Simulation summary

Task: estimate the r2SCAN meta-GGA result for Al1 Ga1 In6 N8 in No. 156 (remark: without LO-TO splitting).
Answer: highest zone-center phonon 773 cm-1

Q: What does PET-MAD-S 1.6 (machine-learned potential) give for Hg3 Mg2 Se3 Sn1 Te3 in No. 8 (in the Mg₂ZnHg₃Se₃Te₃ lattice) (remark: without LO-TO splitting)?
A: The highest zone-center phonon is 310 cm-1.

Task: estimate the r2SCAN meta-GGA result for Al3 As2 In1 N2 in No. 156 (under 10 GPa pressure) (remark: without LO-TO splitting).
Answer: highest zone-center phonon 747 cm-1

Task: estimate the DFT (PBEsol) result for Pb1 S1 Se1 Sn1 in No. 160 (uniaxial [11̄00] strain of -0.8%) (remark: doubtful: the cells may differ in a second way, such as a distortion that only some of them made, so their differences needn't come from the stated change; without LO-TO splitting).
Answer: highest zone-center phonon 226 cm-1

Task: estimate the AM05 result for NaKTe in F-43m (remark: without LO-TO splitting).
Answer: highest zone-center phonon 134 cm-1

Task: estimate the PET-OMat-S (machine-learned potential) result for Mo1 Ta7 in No. 65 (biaxial ε_∥ = -2.4%, (010) plane) (remark: without LO-TO splitting).
Answer: highest zone-center phonon 199 cm-1

Q: What does PET-OMat-S (machine-learned potential) give for B1 Si1 Ta2 in No. 194 (remark: without LO-TO splitting)?
A: The highest zone-center phonon is 659 cm-1.

Task: estimate the HSE06 hybrid DFT result for Bi1 La1 O6 Sr2 in No. 148 (in the Ca₂LaBiO₆ lattice) (remark: without LO-TO splitting).
Answer: highest zone-center phonon 708 cm-1

Task: estimate the DFT (PBEsol) result for Ag2 K1 in No. 74 (remark: without LO-TO splitting).
Answer: highest zone-center phonon 143 cm-1

Task: estimate the r2SCAN meta-GGA result for Ir7 Ti1 in No. 225 (biaxial ε_∥ = +2%, (001) plane) (remark: without LO-TO splitting).
Answer: highest zone-center phonon 201 cm-1

Task: estimate the PET-OMAD-S (machine-learned potential) result for Ge1 Si1 Ti2 in No. 10 (remark: without LO-TO splitting).
Answer: highest zone-center phonon 358 cm-1

Q: What does r2SCAN meta-GGA give for CsPbCl3 in R-3c (remark: without LO-TO splitting)?
A: The highest zone-center phonon is 253 cm-1.

Task: estimate the CHGNet 0.3.0 (machine-learned potential) result for Hg1 W8 in No. 139 (uniaxially strained by +3.6% along [001], zero transverse strain) (remark: without LO-TO splitting).
Answer: highest zone-center phonon 165 cm-1

Q: What does r2SCAN meta-GGA give for chalcopyrite AgGaSe₂ in No. 122 (remark: without LO-TO splitting)?
A: The highest zone-center phonon is 240 cm-1.
Experimentally, it has a highest zone-centre phonon of 252.1 cm⁻¹ (polarised infrared spectroscopy).

Q: What does optB88-vdW give for Hf3 S3 Se2 Te1 in No. 146 (remark: without LO-TO splitting)?
A: The highest zone-center phonon is 291 cm-1.

Task: estimate the r2SCAN meta-GGA result for Bi1 Na2 S4 Sc1 in No. 10 (remark: without LO-TO splitting).
Answer: highest zone-center phonon 291 cm-1

Q: What does HSE12s+SOC give for Bi1 Nb1 O4 in No. 13 (remark: without LO-TO splitting)?
A: The highest zone-center phonon is 774 cm-1.
Experiment gives Bi1 Nb1 O4 (Pnna) a highest zone-centre phonon of 894 cm⁻¹ (powder, Raman scattering at room temperature).

Q: What does r2SCAN meta-GGA give for O1 Zn1 in No. 186 (under biaxial strain of +1% in the (112̄0) plane, other dimensions fixed) (remark: without LO-TO splitting)?
A: The highest zone-center phonon is 551 cm-1.

Q: What does HSE06 hybrid DFT give for La1 Sn2 Zn1 in No. 129 (remark: without LO-TO splitting)?
A: The highest zone-center phonon is 169 cm-1.

Q: What does HISS give for In3 Mo2 Sb1 in No. 42 (remark: without LO-TO splitting)?
A: The highest zone-center phonon is 257 cm-1.

Q: What does DFT (PBEsol) give for Hf2WB2 in P4/mbm (remark: without LO-TO splitting)?
A: The highest zone-center phonon is 606 cm-1.

Q: What does PET-MAD-S 1.6 (machine-learned potential) give for As1 In6 N2 P2 Sb1 in No. 1 (remark: without LO-TO splitting)?
A: The highest zone-center phonon is 509 cm-1.

Q: What does MACE-MPA-0 (machine-learned potential) give for BaCaIr2Ge6 in Amm2 (remark: without LO-TO splitting)?
A: The highest zone-center phonon is 233 cm-1.

Task: estimate the r2SCAN meta-GGA result for C3 Si2 Zr1 in No. 44 (uniaxial [010] strain of +3%) (remark: without LO-TO splitting).
Answer: highest zone-center phonon 797 cm-1